DFT results

- Lu$_2$AsBi (space group R$\bar{3}$m, #166), (0001) in-plane biaxial strain of +1.2%: HSE06 lowest optical-branch frequency at the BZ center (negative for an imaginary mode) 81.82 cm^-1
- Au$_2$AgNiIn$_2$ (space group C2, #5), (010) in-plane biaxial strain of +3%: r2SCAN lowest optical-branch frequency at the BZ center (negative for an imaginary mode) 34.67 cm^-1
- ZrNb$_3$Al$_2$C$_2$ (space group P3m1, #156): PBEsol lowest optical-branch frequency at the BZ center (negative for an imaginary mode) 79.99 cm^-1, ρ$_{ph}$(300 K) in the ab plane 22.07 μΩ cm, c-axis ρ$_e$-ph at 300 K 68.33 μΩ cm, total EPC strength λ 0.370, electron mean free path at 300 K 6.620 nm
- Mg$_4$Hg$_2$Se$_4$TeS (space group Cm, #8): r2SCAN lowest optical-branch frequency at the BZ center (negative for an imaginary mode) 22.93 cm^-1
- Ca$_2$Na$_2$SeTeF$_2$ (space group P4mm, #99): r2SCAN lowest optical-branch frequency at the BZ center (negative for an imaginary mode) 58.87 cm^-1, mean high-frequency relative permittivity 4.233, direction-averaged n(0) 2.058, Δn (n$_e$ − n$_o$) -0.145
- Pb$_4$HgS$_3$Se$_2$ (space group I4mm, #107): MACE-MPA-0 (machine-learned potential) lowest optical-branch frequency at the BZ center (negative for an imaginary mode) 15.87 cm^-1
- Be2Zn3S3Te2 (space group R3m): PET-MAD-S 1.6 (machine-learned potential) lowest optical-branch frequency at the BZ center (negative for an imaginary mode) 40.64 cm^-1
- CsKRb$_2$Te$_2$ (space group P$\bar{3}$m1, #164): PET-OMAD-S (machine-learned potential) lowest optical-branch frequency at the BZ center (negative for an imaginary mode) 42.24 cm^-1
- ScMgAlO$_4$ (space group R3m, #160): r2SCAN lowest optical-branch frequency at the BZ center (negative for an imaginary mode) 147.3 cm^-1, lattice thermal conductivity κ$_⊥$ (normal to c) at 300 K 26.41 W/(m·K) [expt.: ScMgAlO4 (R-3m): thermal conductivity = 4.2 W/(m K) (295 K, laser flash)]
- RbSnP (space group P3m1, #156): PET-OMat-S (machine-learned potential) lowest optical-branch frequency at the BZ center (negative for an imaginary mode) 66.94 cm^-1
- KSnFI$_2$ (space group P2$_1$/m, #11), +3% (001) biaxial strain, out-of-plane dimension fixed: r²SCAN+D3(BJ) lowest optical-branch frequency at the BZ center (negative for an imaginary mode) 29.14 cm^-1
- VPt$_2$Ag (space group P4/mmm, #123): HISS lowest optical-branch frequency at the BZ center (negative for an imaginary mode) 79.08 cm^-1